LuPdSi (P6_3/mmc) by LAK -> volume per atom 18.7 Å³ per atom
AuAgCl6 (R-3), -1.5% biaxial strain in the (0001) plane by N12 -> volume per atom 24.7 Å³ per atom
Nb4B2SnTe (P-6m2) by r2SCAN meta-GGA -> volume per atom 16.7 Å³ per atom
LaNiSb2 (P4/nmm), +0.5% equibiaxial strain in (110) by GGA-PBEsol -> volume per atom 23.8 Å³ per atom
BeSe (P4/nmm) by GFN1-xTB (tight binding) (remark: doubtful: it relaxed to a cell whose proportions differ from the given one's by over 8%) -> volume per atom 19.3 Å³ per atom
rhombohedral silver fulminate (AgNCO), pressurized to 8 GPa by PBE0 -> volume per atom 13.8 Å³ per atom [expt.: AgNCO (R-3) at ambient pressure: volume 16.27 Å³/atom (diffraction)]
NaLi4NBr2 (R-3m) by r2SCAN meta-GGA -> volume per atom 16.3 Å³ per atom
Hf2ZrSiO8 (I-4) by MS0 -> volume per atom 10.5 Å³ per atom
CdMgAsO4F (C2/c) by GGA-PBEsol -> volume per atom 12.0 Å³ per atom
AgYZn4 (P6/mmm) by HISS -> volume per atom 18.0 Å³ per atom
Pt3ZnGa2 (P4/mmm) by r2SCAN meta-GGA -> volume per atom 14.6 Å³ per atom
stannite-type Cu2HgSnTe4, +2.25% equibiaxial strain in (001) by PET-MAD-S 1.6 (machine-learned potential) -> volume per atom 30.8 Å³ per atom
GaAl2BP4 (Pmm2), pressurized to 1.5 GPa by SevenNet-l3i5 (machine-learned potential) -> volume per atom 17.4 Å³ per atom
Sr6Bi3IBr2 (C2/m), +3% equibiaxial strain in (001) by optB88-vdW -> volume per atom 40.6 Å³ per atom
rutile HfO2 (P42/mnm), +1% biaxial strain in the (001) plane by GGA-PBEsol -> volume per atom 12.5 Å³ per atom [expt.: unstrained HfO2 (P21/c): volume 11.53 Å³/atom (diffraction)]
In5Ga2Sb3As4 (R3m), uniaxial [0001] strain of -3.6% by r2SCAN meta-GGA -> volume per atom 29.1 Å³ per atom
CsLiMgO2 (C2/m) by GGA-PBEsol -> volume per atom 15.0 Å³ per atom
Ga2AlBN4 (P-42m) by GGA-PBEsol -> volume per atom 9.6 Å³ per atom
NaBZrO4 (I-4) by HSE06 hybrid DFT -> volume per atom 13.8 Å³ per atom
Sc2S (P-3m1), uniaxial [1-100] strain of +1.2% by GGA-PBEsol -> volume per atom 20.1 Å³ per atom
L12 Ni3Fe (Pm-3m), uniaxial [110] strain of -1% by GGA-PBEsol -> volume per atom 10.6 Å³ per atom [expt.: unstrained Ni3Fe (Pm-3m): volume 11.14 Å³/atom (diffraction)]
MgZnSe2 (P-4m2) by r2SCAN meta-GGA -> volume per atom 24.4 Å³ per atom
BaLaZn2Ga2 (P-3m1) by SevenNet-l3i5 (machine-learned potential) -> volume per atom 26.5 Å³ per atom
InTe-II by HSE06 hybrid DFT -> volume per atom 30.1 Å³ per atom [expt.: volume 29.22 Å³/atom (diffraction)]
VCrC (P3m1) by HSE06 hybrid DFT (remark: doubtful: the cells may be in different spin or electronic states, so their differences needn't come from the stated change) -> volume per atom 9.9 Å³ per atom
hcp Ti, uniaxial [0001] strain of +2% by PET-MAD-S 1.6 (machine-learned potential) -> volume per atom 17.6 Å³ per atom [expt.: unstrained Ti (P63/mmc): volume 17.66 Å³/atom (diffraction)]
AgZnAlS3 (Cm) by vdW-DF3-opt1 -> volume per atom 20.4 Å³ per atom
Pt7Au (Fm-3m) by r2SCAN meta-GGA -> volume per atom 15.5 Å³ per atom
TaW3N4 (Amm2) by GGA-PBEsol -> volume per atom 10.2 Å³ per atom
Al5NAsP2Sb (Cm) by SevenNet-l3i5 (machine-learned potential) -> volume per atom 20.1 Å³ per atom
Mn3Rh (Pm-3m), +2.25% equibiaxial strain in (001) by AM05 (remark: doubtful) -> volume per atom 11.4 Å³ per atom
NbSi3C3Sn (Pm) by PET-OMAD-S (machine-learned potential) -> volume per atom 13.9 Å³ per atom